DFT results

Task: estimate the DFT (PBE) result for a selenium dopant on a bromine site (8-fold site) in LuScO2Br2 (space group P4mm) (sublattice concentration 1/8).
Answer: calculated max. energy gap near E_F 2.428 eV and calculated E_LUMO − E_HOMO 0.088 eV

Q: What does optB86b-vdW give for Cu2GaAlSe4 (copper gallium aluminum selenide) (space group I-4)?
A: The calculated max. energy gap near E_F is 0.713 eV and the calculated E_LUMO − E_HOMO is 0.713 eV.
In the lab, CuAl0.5Ga0.5Se2 (alloy) shows a band gap of 2.21 eV (single crystal, 10 K, from A exciton series, wavelength-modulated reflectivity).

Q: What does PW91 give for a neutral F vacancy (site 6 of 8) in Ba3CdF8 (space group Pm) (24-atom cell)?
A: The calculated max. energy gap near E_F is 4.012 eV and the calculated E_LUMO − E_HOMO is 0.000 eV.

Task: estimate the DFT (PBEsol) result for B substituting for Si (site 2 of 11) in Ge3Si11 (space group Cm) (1 in 22) (remark: doubtful: the k-points may have missed a band edge, or a crossing of bands).
Answer: calculated max. energy gap near E_F 0.390 eV

Q: What does DFT (PBEsol) give for Al substituting for Ti in Na2TiMoO6 (space group R3) (1 in 4)?
A: The calculated max. energy gap near E_F is 1.701 eV and the calculated E_LUMO − E_HOMO is 0.000 eV.

Q: What does r2SCAN meta-GGA give for FeGa3 (iron trigallide) (space group P4_2/mnm)?
A: The calculated max. energy gap near E_F is 0.611 eV and the calculated E_LUMO − E_HOMO is 0.611 eV.

Q: What does RPBE give for a neutral N interstitial in Sc3AlIn2N6 (space group P31m) (36-atom cell) (remark: doubtful)?
A: The calculated max. energy gap near E_F is 0.510 eV.

Q: What does r2SCAN+D3(BJ) give for Cu substituting for Cd in Mg4CdO5 (space group I4/m) (1 in 4)?
A: The calculated max. energy gap near E_F is 1.668 eV and the calculated E_LUMO − E_HOMO is 1.082 eV.

Task: estimate the WC result for an antimony dopant on a selenium site in a sheet of ordered InSe0.5S0.5 (sublattice concentration 1/8).
Answer: calculated max. energy gap near E_F 1.237 eV and calculated E_LUMO − E_HOMO 0.176 eV

Q: What does DFT (PBEsol) give for a neutral selenium vacancy defect (site 3 of 5) in ordered CdSe0.625Te0.375 (space group Cm) (32 atoms/cell)?
A: The calculated max. energy gap near E_F is 0.450 eV and the calculated E_LUMO − E_HOMO is 0.450 eV.

Task: estimate the DFT (PBEsol) result for Cu3TeS3Cl (space group R3m).
Answer: calculated max. energy gap near E_F 0.818 eV and calculated E_LUMO − E_HOMO 0.818 eV

Q: What does HSE06@PBE give for a neutral Ga-on-Al antisite (site 2 of 2) in InGaAl2O6 (space group R3) (40-atom cell)?
A: The calculated max. energy gap near E_F is 4.744 eV and the calculated E_LUMO − E_HOMO is 4.744 eV.

Q: What does DFT (PBEsol) give for Al2PAs (space group P3m1)?
A: The calculated max. energy gap near E_F is 1.498 eV and the calculated E_LUMO − E_HOMO is 1.498 eV.

Task: estimate the HSE06 hybrid DFT result for a germanium dopant on an indium site (site 1 of 2) in ScIn2AlO6 (scandium indium aluminum oxide) (space group R3) (Ge doping level: 25%).
Answer: calculated max. energy gap near E_F 2.500 eV, calculated E_LUMO − E_HOMO 0.609 eV, total spin moment m_s of the cell 0.990 μB and largest atomic spin magnetic moment 0.357 μB

Task: estimate the HSE06@PBE result for the neutral hydrogen self-interstitial in PbFCl-type barium hydride chloride (24 atoms/cell).
Answer: calculated max. energy gap near E_F 3.087 eV, calculated E_LUMO − E_HOMO 0.923 eV, total spin moment m_s of the cell 1 μB and largest atomic spin magnetic moment 0.058 μB

Q: What does DFT (PBE) give for HfZr2TiO8 (hafnium zirconium titanium oxide) (space group I-4)?
A: The calculated max. energy gap near E_F is 3.400 eV and the calculated E_LUMO − E_HOMO is 3.400 eV.

Q: What does HSE06 hybrid DFT give for PbTiO3 (lead titanium oxide) (space group Cmm2) (with -2.4% equibiaxial strain applied parallel to (110))?
A: The calculated max. energy gap near E_F is 3.034 eV and the calculated E_LUMO − E_HOMO is 3.034 eV.

Q: What does DFT-LDA give for a lanthanum dopant on a magnesium site (site 1 of 2) in MgZn2O3 (magnesium zinc oxide) (space group P3m1) (sublattice concentration 1/6)?
A: The calculated max. energy gap near E_F is 0.935 eV and the calculated E_LUMO − E_HOMO is 0.000 eV.
Experiment gives MgZn2O3 (alloy, P63mc) a band gap of 3.99 eV (film, optical transmission).

Q: What does DFT-LDA give for ordered ZnSe0.5Te0.5 (space group P3m1)?
A: The calculated max. energy gap near E_F is 0.247 eV and the calculated E_LUMO − E_HOMO is 0.247 eV.
Experiment gives ZnSe0.5Te0.5 (alloy, F-43m) a band gap of 2.3 eV.

Task: estimate the PBE0 result for Y2ScInN4 (space group C2/m).
Answer: calculated max. energy gap near E_F 2.658 eV and calculated E_LUMO − E_HOMO 2.658 eV

Task: estimate the MS2 result for a neutral P vacancy (site 2 of 4) in Ga3AlP4 (space group P3m1) (32-atom cell).
Answer: calculated max. energy gap near E_F 0.477 eV and calculated E_LUMO − E_HOMO 0.000 eV

Q: What does DFT (PBE) give for F substituting for O (site 6 of 6) in Mg2Ga3AlO8 (space group Cm) (12.5% F)?
A: The calculated max. energy gap near E_F is 1.722 eV and the calculated E_LUMO − E_HOMO is 0.000 eV.

Task: estimate the DFT-LDA result for Cl substituting for O (site 5 of 5) in Y2GeSiO7 (space group Cm) (1 in 21).
Answer: calculated max. energy gap near E_F 2.598 eV and calculated E_LUMO − E_HOMO 0.273 eV

Q: What does HSE06@PBE give for GeBi2Sb2Te7 (space group P3m1)?
A: The calculated max. energy gap near E_F is 0.464 eV and the calculated E_LUMO − E_HOMO is 0.464 eV.